Simulation summary

According to DD-RSH-CAM, a neutral W-site vacancy in orthorhombic WSSe (space group Pnnm) (24-atom host supercell) has a computed widest DOS gap near the Fermi level E<sub>F</sub> of 0.311 eV and a computed electronic gap between occupied and empty levels of 0.311 eV. Experimentally, WSSe (P3m1) has an optical gap of 1.89 eV (film, 1 layer, 4 K, reflectance contrast and photoluminescence). At the DFT-r2SCAN level, the (100) facet of monoclinic CuIrS<sub>2</sub> (copper iridium sulfide) (space group C2/m) (t<sub>film</sub> = 17.5 Å) shows an E<sub>surf</sub> of 0.92 J m-2. At the r²SCAN+rVV10 level, a tetragonal intermetallic Hf<sub>3</sub>MnIr<sub>2</sub>(110) slab (space group P4/mmm) (t<sub>film</sub> = 9.2 Å) (remark: doubtful: it includes the strain energy of another functional's geometry) shows an E<sub>surf</sub> of 2.05 J m-2. At the r²SCAN+rVV10 level, a neutral Co-site vacancy (site 2 of 6) in orthorhombic intermetallic NbWMo<sub>2</sub>Co<sub>12</sub> (space group Imm2) (32-atom supercell, referenced to the pure elements) (remark: doubtful: it includes the strain energy of another functional's geometry) shows a formation energy E<sub>f</sub> of 2.02 eV. At the GFN1-xTB (tight binding) level, MgAg2I4 (space group I-42m) shows a bulk modulus B<sub>0</sub> of 12 GPa. According to BEEF-vdW, an In dopant on a Ge site (site 2 of 2) in orthorhombic MnFe<sub>2</sub>Ge<sub>3</sub> (manganese iron germanide) (space group Cmmm) (1 of 18 replaced) has a DOS near E<sub>F</sub> (about ±0.4 eV) of 0.652 states/eV per atom, a spin polarisation near the Fermi level of -33.09 %, a net spin magnetisation per cell of 30.33 μ_B and a largest single-site spin moment (m<sub>max</sub>) of 2.211 μ_B. At the DFT-r2SCAN level, a Pb dopant on a Co site in orthorhombic CuCoGaO<sub>4</sub> (copper cobalt gallium oxide) (space group Imma) (1 of 4 replaced) (remark: not the ground state; doubtful) shows an energy of substitution of 1.02 eV. According to DFT-HSE06, a tetragonal intermetallic Nb<sub>6</sub>MoCr(100) slab (space group I4/mmm) (t<sub>film</sub> = 11.3 Å) has a computed bandgap of 0.00 eV. At the DFT-r2SCAN level, orthorhombic La<sub>2</sub>GaTe (lanthanum gallium telluride) (space group Cmcm) shows a cell volume per atom of 31.6 Å³ per atom. According to SCAN+rVV10, monoclinic intermetallic PtNi<sub>3</sub> (space group C2/m) has a DOS near E<sub>F</sub> (about ±0.2 eV) of 0.492 states/eV per atom, a Fermi-surface average of v<sub>F</sub> of 4.935 10⁵ m/s, a spin polarisation near the Fermi level of -26.11 % and a largest single-site spin moment (m<sub>max</sub>) of 0.963 μ_B. At the SOGGA level, LaY2Ga3N6 (space group C2) shows a cell volume per atom of 13.9 Å³ per atom. At the r²SCAN0 level, a F dopant on a Cl site (next to 1 Ag) in double perovskite Cs<sub>2</sub>AgAuCl<sub>6</sub> (space group I4/mmm) (1 of 24 replaced) shows a computed electronic gap between occupied and empty levels of 2.259 eV.